Computed values

In the lab, K2ReH9 (P-62m) shows a volume of 12.30 Å³/atom (diffraction). Calculations on K2ReH9 (P-62m) with r2SCAN+rVV10 yield a V/N of 12 A^3/atom. When InP (F-43m) is measured, the formation enthalpy is -88.7 kJ/mol (298 K). Calculations on zinc-blende indium phosphide (F-43m) with SCAN yield an E_form of -0.3 eV per atom. Calculations on Ce3Ga3Ge2O10S3 (P-62c) with r2SCAN0 yield a V/N of 15 A^3/atom. With HSE06+D3, we obtain for dimorphite (tetraarsenic trisulfide) (Pnma) a computed direct band gap of 2.52 eV. As measured, Pb2Nb2O3(SeO3)4 (monoclinic) has a band gap of 3.15 eV. Calculations on Pb2Nb2O3(SeO3)4 (C2/c) (on the r2SCAN structure) with G0W0 and the Bethe-Salpeter equation, for the lowest exciton, which may be dark or indirect yield a computed optical energy gap of 3.93 eV. With vdW-DF-cx, we obtain for In4P6S18 (P2_1/c) an E_form of -0.4 eV per atom. Calculations on Cs2Hg3I8 (Cm) with DFT (PBE) (remark: it relaxed far from the starting structure) yield an E_form of -0.7 eV per atom. When CsI (Pm-3m) is measured, the electronic permittivity is 3.03 (CsCl type). With HSE06 hybrid DFT, we obtain for CsCl-type cesium iodide a high-frequency relative permittivity of 3.03. In the lab, IrSn2 (Fm-3m) shows a = 6.34 Å (cF12). Calculations on IrSn2 (Fm-3m) with vdW-DF3-opt2 yield an a-axis lattice constant of 6.395 Å. Calculations on cotunnite-type calcium hydride with B3LYP yield a computed band gap of 4.8 eV. With r2SCAN+rVV10, we obtain for potassium tungstate (C2/m) an E_coh of 5.48 eV per atom. Measurements on CaMg2 (P63/mmc) find a = 6.23, c = 10.12 Å (C14). Calculations on CaMg2 (P63/mmc) with r2SCAN meta-GGA yield an a-axis lattice constant of 6.247 Å and a c-axis length of 10.040 Å. Measurements on RbC8 (Fddd) find a formation enthalpy of -11.6 kcal/mol, or -0.0559 eV/atom (298 K). With vdW-DF-cx, we obtain for RbC8 (Fddd) an E_form of 0.0 eV per atom. Experiment gives BaCO3 (Pnma) a = 6.428, b = 5.313, c = 8.896 Å (diffraction, on the paper's own axes). Calculations on witherite (barium carbonate) (Pnma) with DFT (PBE) yield an a-axis lattice constant of 6.578 Å, a b of 5.351 Å and a c-axis length of 8.956 Å. Experimentally, BaTe (Fm-3m) has a = 7 Å (cF8). Calculations on B1 barium telluride with revPBE yield an a-axis lattice constant of 7.141 Å. As measured, Dy4GaSbS9 (Aea2) has a band gap of 2.58 eV (orthorhombic). With HSE06 hybrid DFT, we obtain for Dy4GaSbS9 (Aea2) (on the r2SCAN structure) (remark: 4f levels left out) a computed direct band gap of 3.18 eV. With revPBE, we obtain for PbHfO3 (Pbam) a second-order elastic constant C33 of 220 GPa, a second-order elastic constant C44 of 68.6 GPa and a second-order elastic constant C66 of 69.9 GPa. Calculations on CaMn2O4 marokite with r2SCAN0 (remark: in its own antiferromagnetic order) yield a net magnetic moment μ of 0.0 μB/atom. Measurements on Ir (Fm-3m) find a bulk modulus of 360 GPa (fcc). With rVV10, we obtain for face-centered cubic iridium a K0 of 321 GPa. As measured, Cs2HgCl4 (Pnma) has a volume of 35.14 Å³/atom (diffraction). With optB88-vdW, we obtain for cesium tetrachloromercurate (Pnma) a V/N of 35 A^3/atom. As measured, MgS (Fm-3m) has a static permittivity of 11 (rock salt). With r2SCAN+D4, we obtain for rock-salt magnesium sulfide a static dielectric constant of 14. Experiment gives LuFe2 (Fd-3m) a saturation moment per atom of 0.99 μB (C15). With BEEF-vdW, we obtain for C15 LuFe2 (Fd-3m) a net magnetic moment μ of 1.1 μB/atom. Calculations on 7M-calcium pyrotantalate with PBE0 yield a computed direct band gap of 5.79 eV. With DFT (PBEsol), we obtain for chromium aluminum carbide MAX phase (P6_3/mmc) a V/N of 11 A^3/atom.